r2SCAN meta-GGA run on CsPaO3 (Pm-3m), temperature: 300 finished: κph ∥ c (300 K, BTE, r2SCAN) = 8.34 W/m-K
r2SCAN meta-GGA run on Be2SiO4 (R-3), temperature: 300 finished: κph ∥ c (300 K, BTE, r2SCAN) = 85.17 W/m-K, κ_lat/α_linear (r2SCAN, 300 K) = 20.45 MW/m
r²SCAN+rVV10 run on ZnInPS (R3m), temperature: 300, grain: 20 finished: κph ∥ c (300 K, BTE, r2SCAN) = 16.90 W/m-K
r²SCAN+rVV10 run on Cs6InSb3 (P2_1/m), temperature: 300 finished: κph ∥ c (300 K, BTE, r2SCAN) = 0.30 W/m-K
r²SCAN+rVV10 run on cubic InP (F-43m), temperature: 300, grain: 20 finished: κph ∥ c (300 K, BTE, r2SCAN) = 70.73 W/m-K [expt.: thermal conductivity 0.68 W/(cm K) (300 K, n-type)]
r2SCAN meta-GGA run on CdAsP (I2_12_12_1), temperature: 300 finished: κph ∥ c (300 K, BTE, r2SCAN) = 5.58 W/m-K
r2SCAN meta-GGA run on Be4GaO4N (Imm2), temperature: 300, grain: 20 finished: κph ∥ c (300 K, BTE, r2SCAN) = 18.56 W/m-K
r²SCAN+rVV10 run on ZnGa2SnP4 (I-4), temperature: 300 finished: κph ∥ c (300 K, BTE, r2SCAN) = 47.59 W/m-K
r2SCAN meta-GGA run on Al4Ge3O12 (C2/m), temperature: 300 finished: κph ∥ c (300 K, BTE, r2SCAN) = 17.51 W/m-K
r2SCAN meta-GGA run on Sc2Pt2BiSb (F-43m), temperature: 300, grain: 50 finished: κph ∥ c (300 K, BTE, r2SCAN) = 7.67 W/m-K, fraction of bulk lattice thermal conductivity retained at a grain size of 50 nm at 300 K (r2SCAN) = 35 %
r2SCAN meta-GGA run on AgGaSn2P4 (I-4), temperature: 300, grain: 50 finished: κph ∥ c (300 K, BTE, r2SCAN) = 13.96 W/m-K, fraction of bulk lattice thermal conductivity retained at a grain size of 50 nm at 300 K (r2SCAN) = 26 %
r2SCAN meta-GGA run on AlIrTeO6 (P42nm), temperature: 300 finished: κph ∥ c (300 K, BTE, r2SCAN) = 33.82 W/m-K
r²SCAN+D4 run on Al2Ge4O11 (P-1), temperature: 300 finished: κph ∥ c (300 K, BTE, r2SCAN) = 2.63 W/m-K
r2SCAN meta-GGA run on ThMo6Se2S6 (R-3), temperature: 300 finished: κph ∥ c (300 K, BTE, r2SCAN) = 4.05 W/m-K
r²SCAN+rVV10 run on Be3TeS2 (Cmc2_1), temperature: 300 finished: κph ∥ c (300 K, BTE, r2SCAN) = 35.72 W/m-K
r²SCAN+rVV10 run on BaSe3 (P-42_1m), temperature: 300 finished: κph ∥ c (300 K, BTE, r2SCAN) = 1.28 W/m-K [expt.: thermal conductivity 1.07 W/(m K) (polycrystal, 295 K, total thermal conductivity of a semiconductor)]